{"compound": "Ca2Zn2In", "space_group": "Immm", "method": "DFT-r2SCAN", "density of states within about 0.2 eV of the Fermi energy [states/eV per atom]": 0.432, "direction-averaged Drude plasma frequency [eV]": 4.611, "direction-averaged resistivity scaling figure of merit (ρ0λ) [10⁻¹⁶ Ω m²]": 16.60}
{"compound": "NaBaHgBi", "space_group": "F-43m", "method": "DFT-PBEsol", "V/N [Å3/atom]": 32.0}
{"compound": "Sc2AlN3", "space_group": "Immm", "method": "DFT-HSE06", "V/N [Å3/atom]": 10.4}
{"compound": "LaPdInGa2", "space_group": "I-4m2", "system": "on the lattice of LaPdHgGa2", "method": "DFT-r2SCAN", "density of states within about 0.2 eV of the Fermi energy [states/eV per atom]": 0.384}
{"compound": "aluminum telluride", "space_group": "I41md", "method": "DFT (LDA)", "lowest optical phonon frequency at Γ (imaginary shown as negative) [cm-1]": 33.29}
{"compound": "BeCdSe2", "space_group": "I-42d", "method": "DFT-r2SCAN", "a-axis lattice constant [angstrom]": 5.731, "unit cell dimension c [angstrom]": 10.80, "mass density [g/cm^3]": 5.229, "mean nearest-neighbour distance [angstrom]": 2.352, "mean Cd–neighbor distance (4 nearest neighbors) [angstrom]": 2.647}
{"compound": "K2ZnCdSTe2", "space_group": "Cm", "method": "r²SCAN+D4", "hole effective mass mh* harmonically averaged over directions [m_e]": 0.523}
{"compound": "zirconium germanate", "space_group": "Cmmm", "system": "-1.5% uniaxial strain along [100]", "method": "DFT-r2SCAN", "longest O–X distance (X = first-shell neighbor) [angstrom]": 2.115, "mean transverse strain ε_trans [%]": 0.352}
{"compound": "SrCdCu4O6", "space_group": "Pmm2", "system": "+3.6% biaxial strain in the (001) plane", "method": "rMS-RPBEl", "density of states within about 0.4 eV of the Fermi energy [states/eV per atom]": 0.307}
{"compound": "HfV2S4Se2", "space_group": "P-3m1", "system": "on the lattice of HfZr2S4Se2", "method": "HISS", "calculated bandgap energy [eV]": 0.00}
{"compound": "RbPbIrH6", "space_group": "P3m1", "method": "PET-OMat-S (machine-learned potential)", "G_VRH [GPa]": 13.85, "Young's modulus (Voigt–Reuss–Hill average) [GPa]": 34.56, "C11 [GPa]": 54.49, "C12 [GPa]": 29.50, "C13 [GPa]": 1.98, "C33 [GPa]": 40.67}
{"compound": "GeAsSe", "space_group": "Pnna", "method": "PET-MAD-S 1.6+D3(BJ) (machine-learned potential)", "V/N [Å3/atom]": 25.7, "measured": "volume 24.94 Å³/atom (diffraction)"}